First-principles data

* Li2Mg5Ni3O10 (P-1, triclinic): HSE06 calculated lowest direct bandgap 2.71 eV, density 4.41 g/cm3
* Si2Zr3 (P4/mbm, tetragonal): PBE net magnetization 0.00 μB/atom
* In3Li3SiSn2 (Cc, monoclinic): HSE06 calculated E_gap 0.34 eV
* Cl18ScTi8 (P2/m, monoclinic): r2SCAN+U+rVV10 (remark: the magnetic order is undecided) net magnetization 0.15 μB/atom
* Cd2Sb2Sr (P-3m1, trigonal): PBE average volume per atom 31.4 A^3/atom; vs lab value: volume 30.04 Å³/atom (diffraction)
* Co3I8Sr (P-3m1, trigonal): r2SCAN+U average volume per atom 36.3 A^3/atom
* Cd3O6Se (R3, rhombohedral): HSE06 calculated E_gap 1.88 eV
* NbVO4 (I41md): r2SCAN+U max. atomic moment 1.52 Bohr magnetons, magnetisation μ_0M 0.35 T, energy gain of the FM state over the most stable alternative spin configuration 6.1 meV per magnetic atom
* Cs2H6LaLi (Fm-3m, cubic): r2SCAN formation energy from the elements -0.30 eV atom⁻¹
* Y3CHSe2 (P63/mmc, hexagonal): r2SCAN net magnetization 0.00 μB/atom
* MnRuSi (P-62m, hexagonal): r2SCAN net magnetization 1.35 μB/atom
* ClIPd (Pc, monoclinic): rev-vdW-DF2 average volume per atom 26.9 A^3/atom